Computed values

Task: estimate the r2SCAN+U result for Cu<sub>3</sub>O<sub>4</sub>Si (I-42m).
Answer: ΔE<sub>f</sub> -1.48 eV/atom

Q: What does r2SCAN give for Fe<sub>6</sub>O<sub>19</sub>Ta<sub>4</sub> (P-31m)?
A: The ΔE<sub>f</sub> is -2.20 eV/atom.

Task: estimate the r2SCAN result for Al<sub>5</sub>Ca<sub>2</sub>F<sub>19</sub> (P2<sub>1</sub>/m).
Answer: ΔE<sub>f</sub> -3.93 eV/atom

Task: estimate the r2SCAN result for AlN<sub>4</sub>TaTi (Imma).
Answer: ΔE<sub>f</sub> -1.44 eV/atom

Task: estimate the r2SCAN result for NpN2 (Fm-3m).
Answer: ΔE<sub>f</sub> -1.14 eV/atom

Q: What does r2SCAN give for GaSiO2(BO3) (P21/c)?
A: The ΔE<sub>f</sub> is -2.51 eV/atom.

Q: What does r2SCAN+U give for CaCr2O4 (Pmma)?
A: The ΔE<sub>f</sub> is -2.69 eV/atom.
Measurements on CaCr2O4 (Pnma) find a formation enthalpy of -1830 kJ/mol (298 K, thermochemical tables).

Task: estimate the r2SCAN result for CaCuS<sub>2</sub>Sn (Pm).
Answer: ΔE<sub>f</sub> -1.14 eV/atom